{"formula": "alpha-tungsten(VI) oxide (100) surface", "sg": "#130", "case": "film thickness 5.2 Å", "experiment": "WO3 (P21/c): electron affinity 6.4 eV", "xc": "DFT-r2SCAN", "electron affinity χ [eV]": 5.46}
{"formula": "cubic magnesium oxide (MgO)", "sg": "#225", "case": "(001)-oriented surface, film thickness 12.5 Å", "experiment": "bulk MgO (Fm-3m): band gap 7.8 eV", "xc": "DFT-PBEsol", "calculated bandgap [eV]": 3.94}
{"formula": "Ca2ZnGe3H2", "sg": "Pm", "xc": "DFT-PBE", "N(E) within ~0.4 eV of EF [states/eV per atom]": 0.063}
{"formula": "TiSnS4", "sg": "Imma", "xc": "DFT-r2SCAN", "calculated bandgap [eV]": 0.19}
{"formula": "α-quartz germania (0001) surface", "sg": "#154", "case": "film thickness 9.5 Å", "xc": "r2SCAN+D3(BJ)", "remark": "doubtful: it includes the strain energy of another functional's geometry", "specific surface energy [J/m²]": 0.96}
{"formula": "rhombohedral InAl3AsSb3", "sg": "#160", "case": "Hg atom occupying an In lattice site (Hg_In), site fraction 1/4", "xc": "vdW-DF2", "remark": "doubtful: it includes the strain energy of another functional's geometry", "substitution energy [eV]": 0.62}
{"formula": "monoclinic Co4Pd3", "sg": "#12", "xc": "SevenNet-l3i5 (machine-learned potential)", "enthalpy of formation [eV atom⁻¹]": 0.01}
{"formula": "2H-molybdenum ditelluride", "sg": "#194", "case": "2D form, 3 ML", "xc": "DFT-PBEsol", "remark": "doubtful", "hole effective mass mh* harmonically averaged over directions [m_e]": 1.989}
{"formula": "cubic ZnCdIn4O8", "sg": "#216", "xc": "DFT-PBEsol", "Hill-averaged shear modulus GH [GPa]": 50.54, "E_Hill [GPa]": 135.8, "ω_max(Γ) of the simulation cell [cm-1]": 615.1, "mixing energy relative to ZnIn2O4 and CdIn2O4 in the Fd-3m structure [meV/atom]": 10.52, "Poisson's ratio (Hill)": 0.343, "polycrystalline longitudinal sound velocity [km s⁻¹]": 5.584}
{"formula": "rhombohedral ordered InSe0.5S0.5", "sg": "#160", "xc": "PBE+D3(BJ)", "calculated bandgap [eV]": 0.50}
{"formula": "orthorhombic Ag3Cu2AuIn2", "sg": "#25", "xc": "DFT-PBEsol", "enthalpy of formation [eV atom⁻¹]": 0.09}
{"formula": "cubic Zr3Cu2Zn", "sg": "#227", "case": "neutral Cu on the Zr site (Cu_Zr), 24-atom simulation cell, with respect to the elemental phases", "xc": "DFT-PBE", "remark": "doubtful: it includes the strain energy of another functional's geometry", "ΔEf [eV]": 0.27}
{"formula": "tetragonal ScZn2 (001) surface", "sg": "#141", "case": "film thickness 17.7 Å", "xc": "PET-OMat-S (machine-learned potential)", "specific surface energy [J/m²]": 0.86}
{"formula": "InSbSe2Te", "case": "Sn atom occupying a Sb lattice site (Sn_Sb) in a sheet, dopant: Sn, 25%", "xc": "HSEsol", "remark": "doubtful", "work function φ [eV]": 5.46}
{"formula": "trigonal ordered ZnS0.5Se0.5 (11-20) surface", "sg": "#156", "case": "film thickness 3.9 Å", "xc": "DFT-PBEsol", "specific surface energy [J/m²]": 0.34}
{"formula": "Cd4ZnTe5", "sg": "Cm", "case": "neutral Te vacancy (site 2 of 5), 30-atom cell", "experiment": "Cd0.8Zn0.2Te (alloy, F-43m): optical gap 1.57 eV (300 K, transmission cut-on energy, optical transmission)", "xc": "HSE06@PBE", "calculated largest energy gap near the Fermi level [eV]": 1.355, "calculated gap between the highest occupied and lowest unoccupied levels [eV]": 1.355}
{"formula": "In2Ga6Se5S3", "sg": "P3m1", "xc": "PBE+D3(BJ)", "enthalpy of formation [eV atom⁻¹]": -0.56}
{"formula": "trigonal Cd2AsCl (11-20) surface", "sg": "#156", "case": "film thickness 4.5 Å", "xc": "DFT-PBE", "ionization energy [eV]": 5.49}
{"formula": "monoclinic Re3MoS3Se2Te3", "sg": "#8", "xc": "PBE+D3(BJ)", "mean atomic volume [Å³ per atom]": 20.3}
{"formula": "α-titanium nitride bromide", "experiment": "volume 18.26 Å³/atom (diffraction)", "xc": "PET-MAD-S 1.6+D3(BJ) (machine-learned potential)", "mean atomic volume [Å³ per atom]": 18.2}
{"formula": "monoclinic ordered Ge0.5Si2.5N4", "sg": "#6", "case": "C atom occupying a N lattice site (C_N) (site 7 of 8), dopant: C, 12.5%", "xc": "HSE06@PBE", "calculated largest energy gap near the Fermi level [eV]": 2.497, "calculated gap between the highest occupied and lowest unoccupied levels [eV]": 1.493, "net μ_spin per cell [μ_B]": 1, "largest local magnetic moment (spin contribution) [μ_B]": 0.223}
{"formula": "wurtzite cadmium telluride (10-10) surface", "case": "film thickness 7.9 Å", "xc": "r2SCAN+D4", "remark": "doubtful: it includes the strain energy of another functional's geometry", "specific surface energy [J/m²]": 0.30}
{"formula": "galena (PbS)", "sg": "Fm-3m", "case": "(110) surface, 12.5 Å film", "experiment": "bulk PbS (rocksalt, Fm-3m): smallest direct gap 0.41 eV (300 K, direct)", "xc": "DFT-PBE", "calculated smallest direct gap [eV]": 1.013}
{"formula": "C49-titanium disilicide (001) surface", "case": "film thickness 5.4 Å", "xc": "DFT-PBE", "average nearest-neighbor distance [Å]": 2.488, "distance between the top and bottom atomic planes of the slab [Å]": 3.778, "shortest interatomic distance d_min [Å]": 2.373}
{"formula": "hexagonal AlZr (11-20) surface", "sg": "#187", "case": "film thickness 10.8 Å", "xc": "DFT-PBE", "work function φ [eV]": 3.17}
{"formula": "rhombohedral GeSb2S2Te2", "sg": "#160", "case": "2D form, 1 layer thick", "xc": "rSCAN", "remark": "doubtful", "ionization energy [eV]": 4.46}
{"formula": "hexagonal ordered Ge1.5Si1.5N4", "sg": "#174", "case": "neutral Si on the N site (Si_N) (next to 3 Si), supercell of 28 atoms", "xc": "DFT-PBEsol", "remark": "doubtful", "net μ_spin per cell [μ_B]": 0.500, "largest local magnetic moment (spin contribution) [μ_B]": 0.097}
{"formula": "trigonal Sn2GeSTe2 (11-20) surface", "sg": "#156", "case": "film thickness 6.3 Å", "xc": "MACE-MPA-0 (machine-learned potential)", "specific surface energy [J/m²]": 0.30}
{"formula": "hexagonal NbMoSe4", "sg": "#187", "case": "As atom occupying a Se lattice site (As_Se) (next to 3 Nb), dopant: As, 25%", "xc": "PBE+D3(BJ)", "N(E) within ~0.4 eV of EF [states/eV per atom]": 0.558}
{"formula": "CsAlMo2O8", "sg": "P-3m1", "case": "neutral Al-on-Mo antisite, 36-atom cell, from the pure elements", "xc": "DFT-PBEsol", "ΔEf [eV]": 5.16}
{"formula": "monoclinic Mo3S4SeTe", "sg": "#8", "case": "2D form, 2 ML", "xc": "r2SCAN+D3(BJ)", "remark": "doubtful", "ionization energy [eV]": 4.84}
{"formula": "tetragonal bismuth oxyselenide (Bi2O2Se)", "sg": "#139", "case": "(100)-oriented surface, film thickness 3.9 Å", "xc": "DFT-r2SCAN", "remark": "doubtful: it includes the strain energy of another functional's geometry", "specific surface energy [J/m²]": 0.40}